Simulation summary

- Ga₂Al₂PSbAs₂ in Fmm2, #42: PBEsol volume per atom 23.5 Å^3/atom
- Cd₂SSe in I4₁/amd, #141, at 2 GPa: HSE06 volume per atom 21.1 Å^3/atom
- Ga₂Al₃N₅ in R3m, #160, at 2 GPa: r²SCAN volume per atom 10.7 Å^3/atom
- CdInPSe in R3m, #160: PET-MAD-S 1.6 (machine-learned potential) volume per atom 27.1 Å^3/atom
- AuPd₂Zn in P4/mmm, #123: PET-OMAD-S (machine-learned potential) volume per atom 14.8 Å^3/atom
- In₃AlNP₃ in Cm, #8: GFN1-xTB (tight binding) volume per atom 22.4 Å^3/atom
- Mg5Zn in P-6m2: mBEEF volume per atom 20.9 Å^3/atom
- Mg₂SeTe in R3m, #160: vdW-DF-cx volume per atom 30.6 Å^3/atom
- LiTiRhGe in F4̄3m, #216: revPBE0 volume per atom 13.6 Å^3/atom
- Ti6Rh2Mn3Co in I4mm: MACE-MPA-0 (machine-learned potential) volume per atom 13.7 Å^3/atom
- InGaAl2N4 in R3m, -1.2% biaxial strain in the (0001) plane: PBEsol volume per atom 11.7 Å^3/atom
- KAgTe in P6̄m2, #187: PBEsol volume per atom 31.5 Å^3/atom
- Cu₂HgSiSe₄ in I4̄2m, #121, -4.5% equibiaxial strain in (001): OFR2 volume per atom 21.5 Å^3/atom
- Zr3Li3Cu2 in P-62m: r²SCAN volume per atom 18.6 Å^3/atom
- HfSeH₂ in R3̄m, #166: r²SCAN+D3(BJ) volume per atom 12.7 Å^3/atom
- Mg₂Pt₂Ga in C2/m, #12: HSE06 volume per atom 17.4 Å^3/atom
- NaLiAgSb in F4̄3m, #216: PET-MAD-S 1.6 (machine-learned potential) volume per atom 20.1 Å^3/atom
- Al₅As₃Se₃ in Pmm2, #25: SevenNet-l3i5 (machine-learned potential) volume per atom 24.8 Å^3/atom
- CsOsF₆ in R3̄m, #166: PBEsol volume per atom 18.8 Å^3/atom
- B1 ZnS: WC volume per atom 15.8 Å^3/atom; vs observed: ZnS (10-layer polytype, P63mc): volume 19.76 Å³/atom (diffraction)
- Mg3SnTe4 in R-3m: PBEsol volume per atom 27.2 Å^3/atom
- AlBN₂ in P4̄m2, #115, -0.75% equibiaxial strain in (110): LDA volume per atom 7.8 Å^3/atom
- ZrPtS₃Te in P3m1, #156: r²SCAN+rVV10+SOC volume per atom 23.0 Å^3/atom
- Ag₃AuSe₂ in R3̄c, #167: PBEsol volume per atom 20.8 Å^3/atom; vs observed: Ag3AuSe2 (I4132): volume 20.62 Å³/atom (diffraction)